DFT results

CH6BF4N3 (space group R3m, No. 160) | HISS | computed E_gap: 8.28 eV [measured: optical gap 6.42 eV (UV transmission cut-off edge)]
ordered ZnSn0.5Ge0.5P2 (space group C2, No. 5), C2 ordering | DFT-PBEsol (remark: doubtful) | conduction-band effective mass: 0.09 m_0
Mo3WTe8 (space group Imm2), +0.75% biaxial strain in the (010) plane | r2SCANh | computed E_gap: 1.29 eV
AsSc4Se3 (space group I4/mmm, No. 139) | SevenNet-0 (machine-learned potential) (remark: without LO-TO splitting) | top zone-centre optical mode: 217 1/cm
Pd5SnGa (space group P4/mmm) | DFT (r2SCAN) | E_form: -0.51 eV/atom
tetragonal strontium titanate (space group I4/mcm, No. 140), under biaxial strain of -3% in the (001) plane, other dimensions fixed | DFT (LDA) | computed E_gap: 2.17 eV [measured: unstrained SrTiO3 (perovskite, I4/mcm): band gap 3.26 eV (single crystal, 3 K, optical absorption)]
Ag3F7Ge (space group R3m, No. 160) | evGW@r2SCAN | computed minimum direct energy gap: 4.424 eV
CoPd5 (space group R32), -1% biaxial strain in the (0001) plane | DFT (LDA) | average DOS within approximately ±0.2 eV of the Fermi level: 1.370 states/eV per atom | spin polarisation of the electronic states near the Fermi level: -58.81 % | largest single-site spin moment (m_max): 2.088 μ_B